DFT results

Compound & Symmetry & System & Theory & Remark & Result & measured \\
\hline
K$_3$GaO$_3$ & C2/m, monoclinic & - & HSE06 hybrid DFT & - & theoretical band gap 4.33 eV & - \\
ordered Ta$_2$Se$_{0.5}$S$_{0.5}$ & P4mm, tetragonal & - & rev-vdW-DF2 & - & theoretical band gap 0.00 eV & - \\
TlAl$_4$P$_3$S$_2$ & P$\bar{4}$m2, tetragonal & - & HSE06 hybrid DFT & - & theoretical band gap 2.34 eV & - \\
B-type dysprosium oxide & - & - & r2SCAN meta-GGA & - & volume 13.7 Å³ per atom & Dy2O3 (Ia-3): volume 15.01 Å³/atom (diffraction) \\
La$_4$C$_2$Cl$_5$ & Immm, orthorhombic & - & r2SCAN+rVV10 & - & density 4.67 g/cm³; energy above competing phases -34 meV/atom; cohesive energy 5.57 eV/atom; states at Fermi level 0.19 per eV per atom & - \\
Yb$_2$Pd$_2$Cd & P4/mbm, tetragonal & - & r2SCAN meta-GGA & the magnetic order is undecided & net magnetic moment 0.00 μB per atom & - \\
PtAu & R$\bar{3}$m, rhombohedral & - & r2SCAN+rVV10 & - & volume 16.1 Å³ per atom & - \\
Ti5Ta2C2N6 & C2/m & - & r2SCAN meta-GGA & - & net magnetic moment 0.00 μB per atom & - \\
K$_2$MgCl$_4$ & I4/mmm, tetragonal & - & a learned potential, on slabs that it relaxed and DFT didn't & - & mean surface energy of the equilibrium shape, from slabs that a learned potential relaxed and DFT didn't 0.23 J/m²; share of the equilibrium shape on its main form of face, from slabs that a learned potential relaxed and DFT didn't 42 %; flatness of the equilibrium shape, from slabs that a learned potential relaxed and DFT didn't 1.32; elongation of the equilibrium shape, from slabs that a learned potential relaxed and DFT didn't 1; sphericity of the equilibrium shape, from slabs that a learned potential relaxed and DFT didn't 0.85 & - \\
lanthanum oxytelluride & I4/mmm, tetragonal & Va$_{\mathrm{Te}}$ & the study of a defect (r2SCAN, against HSE06's band edges) & - & defect's formation energy in mid-gap, under the growth that favours it -0.96 eV & - \\
W-6Os (ε$_{glide}$ = −0.6%, ε$_{normal}$ = +1%) & - & - & PBE in a virtual crystal & counted from the easy core & energy of the hard core 124 meV per b & - \\
TlAlSe2 & I4/mcm & (110) surface & r2SCAN+rVV10 & - & semilocal electron affinity 3.78 eV; semilocal ionisation energy 4.48 eV & - \\